Simulation summary

With r2SCAN, we obtain for ZnTa$_2$O$_6$ (No. 136) (remark: of the electrons alone, at long wavelengths) an index of refraction (n) of 2.26 and an optical birefringence of 0.0793.
Calculations on skutterudite CoAs3 (Im-3) with BEEF-vdW yield an a-axis lattice constant of 8.319 Å. In the lab, it shows a = 8.206 Å (skutterudite, 298 K).
Calculations on Mo2S3 (P21/m) with PBEsol yield an average volume per atom of 16 A^3/atom. In the lab, Mo2S3 (P21/m) shows a volume of 16.48 Å³/atom (diffraction).
Calculations on Fe$_2$BP$_3$O$_{12}$ (No. 176) (structure optimized with r2SCAN+U) with PBEsol with its own U and V yield a spin magnetic moment of Fe of 3.94 μB.
Calculations on scheelite-type EuWO$_4$ with revPBE+D3 (remark: D3 may have made this false) yield a ΔE$_f$ of -2.6 eV per atom.
With MS2, we obtain for BN (F-43m) a ΔE$_f$ of -1.3 eV per atom. In experiments on it, the formation enthalpy is -266.9 kJ/mol, or -1.383 eV/atom (powder, 298.15 K, fluorine bomb calorimetry).
Calculations on chalcostibite CuSbS$_2$ (using the r2SCAN-rVV10 relaxed structure) with LAK yield a computed energy gap of 1.1 eV. As measured, CuSbS2 (Pnma) has a band gap of 1.5 eV (approximate).
With PBEsol, we obtain for huebnerite manganese tungstate a shear modulus of a randomly oriented polycrystal of 60.1 GPa, an E (polycrystalline average) of 157 GPa, a Poisson coefficient ν in the isotropic approximation of 0.306, a second-order elastic constant C$_{11}$ of 193 GPa, a second-order elastic constant C$_{12}$ of 89.8 GPa and a second-order elastic constant C$_{13}$ of 104 GPa.